First-principles data

orthorhombic TiMoAs2 (titanium molybdenum arsenide) (Pmc2_1) (uniaxial strain ε = -2% along [001]) was studied in r2SCAN meta-GGA, where its electronic density of states near the Fermi level (within about 0.2 eV) equals 0.389 states/eV per atom, its strain energy Es equals 3.926 meV per atom and its tension-positive uniaxial stress equals -3.600 GPa.

Within DFT (PBEsol), tetragonal Ni2Mo2Si3Ge (P4mm) is found to have an electronic density of states near the Fermi level (within about 0.2 eV) of 0.729 states/eV per atom.

orthorhombic SrAu2GeO4 (I222) (under uniaxial strain of -3% in the [010] direction, other dimensions fixed) was studied in AM05, where its calculated minimum direct energy gap equals 1.062 eV.

Within DFT (PBEsol), orthorhombic WAlO4 (tungsten aluminum oxide) (Cmmm) (uniaxial strain ε = +0.75% along [010]) is found to have a volume of 10.0 Å³/atom. Experimentally, unstrained WAlO4 (C2/m) has a volume of 9.78 Å³/atom (diffraction).

Within HSE06@PBE, Cs3AuGe4 (Pmmn) (-1.5% uniaxial strain along [010], other dimensions held) is found to have a calculated energy gap of 1.30 eV.

orthorhombic intermetallic NiAu5In2 (Pmm2) was studied in r2SCAN meta-GGA, where its electronic density of states near the Fermi level (within about 0.2 eV) equals 0.377 states/eV per atom.

tetragonal Co4IrRhSi2 (cobalt iridium rhodium silicide) (P-4m2) was studied in PET-OMat-S (machine-learned potential), where its lowest zone-centre optic mode frequency (negative when imaginary) equals -69.82 cm-1.

Within DFT-LDA, MnNiGe (P63/mmc) is found to have a magnetic moment of 0.79 Bohr magnetons per atom.

Within r2SCAN meta-GGA, NbW3S5Te3 (P3m1) (+3% biaxial strain in the (0001) plane) is found to have a calculated energy gap of 0.00 eV.

tetragonal intermetallic HfPd9Sn2 (P4/mmm) was studied in r2SCAN meta-GGA, where its compression modulus equals 174 GPa.

hexagonal Ti2CrRuN4 (titanium chromium ruthenium nitride) (P-6m2) was studied in SevenNet-l3i5 (machine-learned potential), where its volume equals 9.7 Å³/atom.

MgCuSb2 (P4/nmm) was studied in DFT-LDA, where its electronic density of states near the Fermi level (within about 0.2 eV) equals 0.434 states/eV per atom.